Crystal  Space group  Case  experimental value  Method  Remark  Result
Cd1 Cu2 Ge1 S1 Se2 Te1  Cm, No. 8  -  -  r²SCAN  -  ρ 5.562 g/cm³; nearest-neighbor distance averaged over all atoms 2.384 angstrom; lattice parameter a 8.217 angstrom; b-axis lattice constant 8.206 angstrom; c-axis lattice parameter 6.855 angstrom; lattice parameter β (conventional cell) 125.6 deg
Zn4SSe2Te  Pmm2  -  -  HSE06  -  lowest optical phonon frequency at Γ (imaginary shown as negative) 53.57 cm⁻¹
Al2 As3 B1  Imm2, No. 44  +0.5% isotropic strain within the (100) plane  -  PBEsol+D3  -  atomic volume 19.4 Å³/atom
Co3NiCu8  P-3m1  -  -  HSE06  doubtful: the result may have an error that comes from the set-up or the analysis  lowest optical phonon frequency at Γ (imaginary shown as negative) -305.3 cm⁻¹
SrPbCdO2Cl2  Cm  -  -  mBJ  -  calculated E_g 3.87 eV
Al2 Cu1 Ti3  P4/mmm, No. 123  -  -  PBEsol  -  elastic stiffness constant C33 169.6 GPa; elastic stiffness constant C44 111.5 GPa; directionally averaged bare plasma frequency 3.674 eV; basal-plane Drude plasma energy ħω_p 3.916 eV; ω_p ∥ c 3.134 eV; direction-averaged ρλ 12.19 10⁻¹⁶ Ω m²
Ag1 Al3 Cu2 O6  C2/m, No. 12  -  -  PBEsol  -  static dielectric constant 9.9
Ga5 In3 S3 Se5  P3m1, No. 156  P = 1 GPa  -  HISS  -  calculated E_g 1.99 eV
Br2 Cl4 K2 Mn1  I4/mmm, No. 139  ε_biax = +2.4% in the (001) plane, all other strains zero  -  PBEsol  -  largest atomic spin magnetic moment 2.832 μ_B; strain energy per atom 2.882 meV per atom; average in-plane normal stress (+ tensile, − compressive) 0.694 GPa
Ge1 Mg1 Zr2  P4/mmm, No. 123  -  -  WC  -  calculated E_g 0.00 eV
Sc2AlN3  P-3m1  -  -  LDA  -  atomic volume 9.9 Å³/atom
post-perovskite CaPtO3  -  -  a = 3.126, b = 9.92, c = 7.351 Å (diffraction, on the paper's own axes)  HSE06  -  lattice parameter a 3.120 angstrom; b-axis lattice constant 9.941 angstrom; c-axis lattice parameter 7.316 angstrom; ρ 8.289 g/cm³; nearest-neighbor distance averaged over all atoms 2.069 angstrom; average distance from Ca to its 8 nearest neighbors 2.436 angstrom
Na2TlInBr4  P2/m  +3% uniaxial strain along [100], other dimensions held  -  LDA  -  strain energy per atom 2.678 meV per atom; uniaxial stress (tension positive) 0.967 GPa
O2 S1  Aea2, No. 41  -  -  RPA@r²SCAN  -  formation enthalpy -1.12 eV/atom
P2 Si1 Sr1  I-42d, No. 122  -  -  PBEsol  -  elastic stiffness constant C33 56.67 GPa; elastic stiffness constant C44 24.84 GPa; ω_max(Γ) of the simulation cell 489.9 cm⁻¹; Hill-averaged Poisson ratio 0.297; longitudinal acoustic velocity (polycrystalline average) 5.366 km/s; transverse wave speed c_T in a polycrystalline solid 2.883 km/s
Ag1 Pd3 Ti2  P4mm, No. 99  at the lattice parameters of Hf2Pd3Ag  -  LDA  -  N(E) within ~0.2 eV of E_F 0.500 states/eV per atom
Al1 Co1 Ir1 Ta1  R3m, No. 160  -  -  AM05  -  largest atomic spin magnetic moment 1.241 μ_B
Co4Mn3Fe  Im-3m  -  -  LDA  -  N(E) within ~0.2 eV of E_F 0.968 states/eV per atom; spin polarization near E_F 48.78 %; largest atomic spin magnetic moment 2.670 μ_B
As4 In6 P1 Sb1  Pmm2, No. 25  -  -  OFR2  -  atomic volume 28.6 Å³/atom
Ge1 Sc2 Se6 Si1  R3, No. 146  -4.5% isotropic strain within the (0001) plane  -  TM  -  calculated E_g 0.76 eV
Bi1 In1 S3  P2_1/m, No. 11  -  -  MACE-MPA-0 (machine-learned potential)  -  formation enthalpy -0.45 eV/atom
Be1 Cd3 S2 Se2  R3m, No. 160  +0.5% isotropic strain within the (10-10) plane  -  PBEsol  -  calculated minimum direct band gap 0.770 eV
Ba2In2O5  Ima2  +2% biaxial strain in the (001) plane  -  r²SCAN  -  lowest optical phonon frequency at Γ (imaginary shown as negative) 79.23 cm⁻¹
Au1 Cu2 Pt2  C2/m, No. 12  -  -  BEEF-vdW  -  N(E) within ~0.4 eV of E_F 0.645 states/eV per atom